Compound	Space group	Functional	Remark	Calculated energy gap [eV]	measured
Si53Sb	F-43m	HSE	-	0.00	-
Ga2 Ge1 O5	Pnnm	DD-r2SCANH with spin-orbit coupling	-	6.21	-
ZnSiSb2	I-42d	HSEsol	-	1.16	-
As1 Ru1 Te1	P2$_{1}$/c	HSE	-	1.66	-
intermetallic CaPt$_{6}$Ga$_{4}$	P$\bar{6}$m2	r²SCAN	-	0.00	-
magnesium zinc oxide Mg$_{4}$ZnO$_{5}$	Cmc2$_{1}$	HSE	-	4.54	-
cubic GaN	-	HSE	-	3.05	band gap = 3.27 eV (zinc-blende, approximate value)
tin sulfide Sn$_{5}$S$_{6}$	C2/m	r2SCAN+rVV10	-	0.00	-
sodium lutetium chloride NaLuCl$_{4}$	Pbcn	r²SCAN	-	5.59	-
tantalum phosphide TaP	I4$_{1}$md	r²SCAN	-	0.00	band gap = 0 eV (metallic, no gap)
barium lead oxide Ba$_{2}$PbO$_{3}$	P2$_{1}$/c	HSE	-	3.49	-
Sb4 Tb5 Te1	Immm	r²SCAN	4f levels left out	0.00	-